First-principles data

We ran DFT (PBE) on Cr$_{3}$P (chromium phosphide) (I-42m) (-2% (110) biaxial strain) and found that its cell volume per atom is 11 Å3/atom.
We ran DFT (PBE) on alpha-Zr (P63/mmc) and found that its cell volume per atom is 23 Å3/atom. Experiment gives Zr (P63/mmc) a volume of 23.28 Å³/atom (diffraction).
We ran rev-vdW-DF2 on AlB$_{4}$N$_{3}$As$_{2}$ (Cm) (remark: doubtful) and found that its effective mass of electrons is 0.60 m0.
We ran SevenNet-l3i5 (machine-learned potential) on NbMoN$_{2}$ (niobium molybdenum nitride) (P3m1) and found that its bulk modulus is 322 GPa.
We ran PBE+D3(BJ) on VSnSe4 (P-3m1) (-0.75% uniaxial strain along [11-20]) and found that its near-Fermi-level density of states (DOS, window half-width ≈ 0.2 eV) is 0.422 states/eV per atom, its near-E$_{F}$ spin polarization is 68.71 %, its highest spin moment of any atom is 1.238 μ_B, its E$_{strain}$ is 0.266 meV atom⁻¹ and its σ (uniaxial, tension positive) is -0.610 GPa.
We ran PBE+U on CuCr2Se2O10 (C2/m) and found that its ΔH$_{f}$ is -1.3 eV/atom.
We ran DFT (PBEsol) on AlNi intermetallic (R-3m) ((0001)-plane biaxial strain: +4.5%, cell clamped out of plane) and found that its lowest zone-center optical phonon frequency (negative if imaginary) is 185.8 cm^-1.
We ran r2SCAN meta-GGA on DyPtBi (F-43m) and found that its near-Fermi-level density of states (DOS, window half-width ≈ 0.2 eV) is 2.522 states/eV per atom, its Fermi velocity averaged over the Fermi surface is 0.492 10⁵ m/s, its near-E$_{F}$ spin polarization is -94.50 % and its highest spin moment of any atom is 4.856 μ_B.
When cadmium(II) bromide (R-3m) (lattice fixed to that of CdCl$_{2}$) is calculated with PBE+D3(BJ), the static relative permittivity is 8. Experimentally, unstrained CdBr2 (C19, R-3m) has a static permittivity of 8.6 (low frequency).
When 2H-tungsten diselenide (P6$_{3}$/mmc) (+1.2% (0001) biaxial strain) is calculated with GFN1-xTB (tight binding), the E$_{strain}$ is 3.376 meV atom⁻¹ and the average in-plane stress (tensile positive) is 2.343 GPa.
We ran PET-OMAD-S (machine-learned potential) on Mo$_{2}$Ti$_{2}$Si$_{3}$Ge (Pm) (-1% (001) biaxial strain) and found that its cell volume per atom is 15 Å3/atom.
When In$_{2}$AsN (P-4m2) (-1% (001) biaxial strain) is calculated with r2SCAN meta-GGA (remark: doubtful), the near-Fermi-level density of states (DOS, window half-width ≈ 0.2 eV) is 0.111 states/eV per atom.